First-principles data

| Formula | Symmetry | System | Theory | Remark | Result | expt. |
|---|---|---|---|---|---|---|
| CuCo | #227 | - | PET-OMat-S (machine-learned potential) | - | bulk modulus 169 GPa | - |
| LiGaGe-type lithium zinc antimonide | - | 1.5 GPa | DFT-PBE | - | mean electron effective mass 0.12 electron masses | - |
| 413 MAX phase AlTi<sub>4</sub>N<sub>3</sub> | - | +3% biaxial strain in (0001), no Poisson relaxation | PET-OMAD-S+D3(BJ) (machine-learned potential) | - | energy relative to the unstrained cell 27.07 meV/atom; mean in-plane stress, positive in tension 12.68 GPa | - |
| MnSr<sub>2</sub>O<sub>3</sub> | #71 | - | DFT-PBE | - | density 5.101 g/cm³; mean distance to the nearest neighbour 2.153 Å; lattice constant a 3.628 Å; lattice constant b 3.916 Å; lattice constant c 12.75 Å; mean distance from the Mn site to its 4 nearest neighbours 1.962 Å | - |
| ordered Al<sub>0.5</sub>Ga<sub>0.5</sub>N | #160 | - | PET-OMat-S (machine-learned potential) | - | elastic constant C44 98.58 GPa | - |
| Ba2ZrRuO6 | Fm-3m | -2% biaxial strain in the (001) plane | DFT-PBEsol | - | calculated band gap 0.00 eV | - |
| manganous sulfide (MnS) | #225 | - | PET-OMat-S (machine-learned potential) | not the ground state | longitudinal speed of sound in a polycrystal 5.253 km/s; transverse speed of sound in a polycrystal 3.305 km/s; elastic Debye temperature 435.6 K | Debye temperature = 420 K (NaCl type, from elastic constants) |
| Co<sub>2</sub>RhIr | #166 | - | RPBE | - | density of states within about 0.2 eV of the Fermi level 1.401 states/eV per atom; mean Fermi velocity 3.546 10⁵ m/s; spin polarisation near the Fermi level -16.83 %; largest spin moment on one atom 1.657 μB | - |
| Nb<sub>2</sub>TaK<sub>3</sub>O<sub>9</sub> | #65 | +1% uniaxial deformation along [010] | DFT-PBEsol | doubtful | hole mass (harmonic mean over directions) 1.453 m_e | - |
| Ge3Si3N8 | P-6 | +2% biaxial strain in the (0001) plane | DFT-r2SCAN | - | energy relative to the unstrained cell 13.97 meV/atom; mean in-plane stress, positive in tension 9.667 GPa | - |
| tin(II) oxide (SnO) | #36 | 2 GPa | DFT (LDA) | doubtful | volume 15.6 Å³ per atom | SnO (Cmc21) at ambient pressure: volume = 19.88 Å³/atom (diffraction) |
| PbSc<sub>3</sub>C | #221 | - | DFT-PBE | - | calculated band gap 0.00 eV | - |